First-principles data

We ran SevenNet-0 (machine-learned potential) on Cd3Zn5S5Se3 in Cm (+1.6% uniaxial strain along [010]) and found that its energy relative to the unstrained structure is 1.028 meV per atom and its stress along the uniaxial loading direction (positive for tension) is 0.869 GPa.
When full-Heusler LiIrGa2 ((001) biaxial strain, ε = -3%) is calculated with BLYP, the average DOS within approximately ±0.2 eV of the Fermi level is 0.434 states/eV per atom, the mean magnitude of the group velocity on the Fermi surface is 7.069 10⁵ m/s and the mean in-plane normal stress in the tension-positive convention is -1.010 GPa.
We ran DFT-PBE on a two-dimensional (2D) nanosheet of VSSe (+1% in-plane biaxial strain) (remark: doubtful) and found that its valence band maximum below the vacuum level is 5.8 eV.
When KCd4P3 in R-3m ((0001) biaxial strain, ε = -1.5%) is calculated with DFT-PBEsol, the out-of-plane strain ε_⊥ for the (0001) orientation is 1.147 %.
When ZrGe2Si3N8 in C2 is calculated with DFT-r2SCAN (remark: doubtful), the direction-averaged hole mass m_h (harmonic mean) is 2.029 m₀.
We ran DFT-PBEsol on Hg3STe2 in P3m1 (uniaxial [0001] strain of +0.75%) and found that its energy relative to the unstrained structure is 0.297 meV per atom and its stress along the uniaxial loading direction (positive for tension) is 0.424 GPa.
When W3MoO12 in Pmm2 is calculated with DFT-PBE (remark: doubtful), the CBM effective mass is 0.24 m₀.
We ran WC on CrTiNbN3 in P-3m1 (P-3m1 configuration, 0% heteroatomic pairs) and found that its average DOS within approximately ±0.4 eV of the Fermi level is 0.459 states/eV per atom, its DOS spin polarization near E_F is 0.41 % and its maximum atom-resolved spin moment is 2.030 μ_B.
When hexagonal La2O3 in P-3m1 is calculated with DFT-r2SCAN, the volume per atom is 16 Å3/atom. Experiment gives La2O3 (Ia-3) a volume of 18.62 Å³/atom (diffraction).
We ran PBE+D3(BJ) on ordered InTe0.5Se0.5 in R3m and found that its a is 4.187 angstrom, its lattice parameter c is 25.39 angstrom, its density ρ is 5.638 g/cc and its ⟨d_NN⟩ is 2.756 angstrom.
When Sr2GdMoO6 in P2_1/c is calculated with PBE+U, the magnetization M is 0.8 μB per atom.
When low cristobalite (SiO2) is calculated with DFT (LDA), the calculated band gap is 5.5 eV. As measured, SiO2 (amorphous, fused silica) has a band gap of 9.0 eV (298 K).
When W2Se3Te in Pmn21 is calculated with PET-OMat-S+D3(BJ) (machine-learned potential), the volume per atom is 21 Å3/atom.
We ran DFT-r2SCAN on GaVC2 in P3m1 (uniaxial [0001] strain of +3%) (remark: doubtful: it relaxed to a cell whose proportions differ from the given one's by over 8%) and found that its volume per atom is 12 Å3/atom.
When delafossite CuRhO2 in R-3m (+2.4% biaxial strain in the (0001) plane) is calculated with PET-OMAD-S (machine-learned potential), the energy relative to the unstrained structure is 6.998 meV per atom and the mean in-plane normal stress in the tension-positive convention is 3.951 GPa.
We ran WC on Sr2LuIn in Fm-3m (at the lattice parameters of Sr2LaIn) and found that its average DOS within approximately ±0.2 eV of the Fermi level is 0.572 states/eV per atom and its mean magnitude of the group velocity on the Fermi surface is 3.570 10⁵ m/s.
When CaCuV4O12 in P-1 ((001) biaxial strain, ε = +1.5%) is calculated with DFT-PBE (remark: doubtful), the CBM effective mass is 9.11 m₀.
We ran HSE06@PBE on YAlO3 in Imma and found that its calculated smallest valence-to-conduction band gap at the same k-point is 6.237 eV.
We ran DFT-PBE on Pt5Ni3 in Cmm2 (+1% biaxial strain in the (100) plane) and found that its average DOS within approximately ±0.2 eV of the Fermi level is 1.604 states/eV per atom, its DOS spin polarization near E_F is -51.92 %, its maximum atom-resolved spin moment is 0.877 μ_B, its energy relative to the unstrained structure is 3.207 meV per atom and its mean in-plane normal stress in the tension-positive convention is 3.614 GPa.
We ran PET-OMAD-S (machine-learned potential) on MgHfP2 in R-3m and found that its C44 is 49.91 GPa, its Poisson's ratio from the Hill-averaged bulk and shear moduli is 0.275, its longitudinal wave velocity of the polycrystalline aggregate is 5.076 km s⁻¹, its transverse acoustic velocity v_T in polycrystalline form is 2.830 km s⁻¹ and its Debye temperature from elastic constants is 355.9 K.
We ran MACE-MPA-0 (machine-learned potential) on ordered PbTe0.75Se0.25 in Pm-3m and found that its lowest zone-center optical phonon frequency (negative if imaginary) is -59.15 cm⁻¹.
When Fe3CoNi8 in P2/m (uniaxial [001] strain of +1.5%) is calculated with DFT-PBE, the magnetization M is 1.3 μB per atom.
We ran PET-OMAD-S (machine-learned potential) on ordered Sc0.6In0.4N in R-3m ((0001) biaxial strain, ε = -1.2%) and found that its energy relative to the unstrained structure is 4.723 meV per atom and its mean in-plane normal stress in the tension-positive convention is -5.423 GPa.
When BaCrSb2 in I4/mmm (external pressure of 6 GPa) is calculated with DFT-PBEsol, the calculated band gap is 0.0 eV.
We ran DFT-PBEsol on Sn2GeSi5 in Cm (+1.6% uniaxial strain along [001]) and found that its a is 8.039 angstrom, its cell parameter along the b axis is 8.096 angstrom, its lattice parameter c is 5.834 angstrom, its density ρ is 3.940 g/cc, its ⟨d_NN⟩ is 2.447 angstrom and its minimum first-shell distance around Sn is 2.557 angstrom.
When Y4AsO4Cl in P2/m (+0.5% uniaxial strain along [010]) is calculated with MACE-MPA-0+D3(BJ) (machine-learned potential), the volume per atom is 17 Å3/atom.
We ran DFT-PBEsol on a sheet of HfPtS2Se2 (+3.2% biaxial strain in its plane) (remark: doubtful) and found that its conduction band minimum below the vacuum level is 5.2 eV.
We ran DFT-PBE on L10-ordered MnGa (external pressure of 6 GPa) and found that its a is 2.688 angstrom, its lattice parameter c is 3.587 angstrom, its density ρ is 7.985 g/cc, its ⟨d_NN⟩ is 2.613 angstrom, its minimum first-shell distance around Ga is 2.613 angstrom and its maximum first-shell bond length around gallium is 2.688 angstrom.
When SnGe2SiO8 in Pmmm (+2% uniaxial strain along [010]) is calculated with rigid-ion Morse (force field), the volume per atom is 10 Å3/atom.
We ran DFT-PBE on a two-dimensional (2D) nanosheet of ordered Hf0.5Ti0.5SeTe and found that its average DOS within approximately ±0.2 eV of the Fermi level is 0.260 states/eV per atom.
We ran SevenNet-0 (machine-learned potential) on a two-dimensional (2D) nanosheet of MoTe4Br (uniaxial strain ε_yy = +2%, y in-plane and ⊥ shortest lattice vector) and found that its lowest zone-center optical phonon frequency (negative if imaginary) is 25.06 cm⁻¹.
When zinc-blende Sn0.5Ge0.5 is calculated with GFN1-xTB (tight binding), the volume per atom is 28 Å3/atom.